Cu8Ni3Co (Pm-3m), -3.6% biaxial strain in the (110) plane
functional: SevenNet-l3i5 (machine-learned potential)
cell volume per atom: 13.3 Å³ per atom

W2Si3C5 (R3m)
functional: PET-OMAD-S (machine-learned potential)
compression modulus: 230 GPa

TiSi2C3 (P3m1), -2.25% biaxial strain in the (0001) plane, other dimensions held
functional: LDA
computed minimum vertical band gap: 1.008 eV

TiO2(B) (C2/m), -1.5% uniaxial strain along [010]
functional: GGA-PBEsol
average electron effective mass: 1.91 m_e
measured: unstrained TiO2 (anatase, I41/amd): electron mass 1 m_e (smallest effective mass, slightly oxygen-deficient)

Zr2HfN3 (P-3m1), +0.75% uniaxial strain along [0001]
functional: GGA-PBE
⟨ε⊥⟩: -0.221 %

cubic HfO2 (Fm-3m)
functional: GGA-PBEsol
formation energy: -3.62 eV per atom
measured: HfO2 (phase not stated): formation enthalpy -266 kcal/mol, or -3.84 eV/atom (298 K)

low quartz (SiO2), -2% uniaxial strain along [0001]
functional: GGA-PBEsol
frequency of the lowest Γ-point optical mode (negative values denote imaginary frequencies): 125.1 cm-1
one-third of the trace of the high-frequency dielectric tensor: 2.499
measured: unstrained SiO2 (α-quartz, P3121): electronic permittivity 2.4

TiSiN2O (P2_1), +3% biaxial strain in the (001) plane
functional: LDA
cell volume per atom: 14.2 Å³ per atom

ZrSi (P6_3/mmc), -1.6% biaxial strain in the (0001) plane
functional: GGA-PBE
remark: doubtful: the k-mesh, or the interpolation on it, may be too coarse
electronic DOS in a window of about ±0.2 eV centered on the Fermi energy: 0.399 states/eV per atom
mean Fermi speed: 3.869 10⁵ m/s

Fe2BSb (P2_1)
functional: MACE-MPA-0 (machine-learned potential)
cell volume per atom: 13.9 Å³ per atom

MnTe (P6_3/mmc), +2.4% biaxial strain in the (0001) plane
functional: GGA-PBEsol
remark: doubtful
electronic DOS in a window of about ±0.2 eV centered on the Fermi energy: 0.144 states/eV per atom

WAgO3 (Pm-3m)
functional: WC
remark: doubtful: it includes the strain energy of another functional's geometry
formation energy: -1.46 eV per atom

CdNi2O4 (Fd-3m)
functional: BLYP
net spin moment: 0.29 μ_B/atom

cubic TiSrO3
functional: GGA-PBE
average electron effective mass: 0.54 m_e
measured: electron mass 1.5 mₑ (a cyclotron mass, at a low temperature, by quantum oscillations, on electron-doped single crystals)

GeSc2Se2Te2, two-dimensional (2D) nanosheet
functional: GGA-PBEsol
electronic DOS in a window of about ±0.2 eV centered on the Fermi energy: 0.288 states/eV per atom

SnCoAg2O4 (C2/m), spins ferromagnetic
functional: LDA
remark: doubtful
electronic DOS in a window of about ±0.4 eV centered on the Fermi energy: 0.519 states/eV per atom
spin polarisation of the electronic states near the Fermi level: -79.10 %

WVO4 (Cmmm), spins alternating (010) planes
functional: r²SCAN
net spin moment: 0.00 μ_B/atom

InTe (P-6m2)
functional: PBE+D3(BJ)
ΔE relative to C2/m: 3.26 meV/atom

Ga2AlAs3 (Imm2)
functional: GGA-PBE
computed bandgap: 0.96 eV

Al5Cu5Ru2 (R3), -1% biaxial strain in the (0001) plane
functional: GGA-PBE
electronic DOS in a window of about ±0.4 eV centered on the Fermi energy: 0.436 states/eV per atom
elastic strain energy: 2.221 meV/atom
average in-plane stress (tensile positive): -2.601 GPa

6H-SiC (P6_3mc), started as P63mc (form 1)
functional: GGA-PBEsol
cell volume per atom: 10.4 Å³ per atom
measured: volume 10.36 Å³/atom (6-layer polytype, diffraction)

Zn3HgPbS5 (R3m)
functional: GGA-PBEsol
formation energy: -0.53 eV per atom

WSiO4 (I-4m2)
functional: GGA-PBE
formation energy: -1.93 eV per atom

Hf6V3W4P (P63/mmc)
functional: GGA-PBE
lattice parameter a: 8.251 angstrom
lattice parameter c: 8.790 angstrom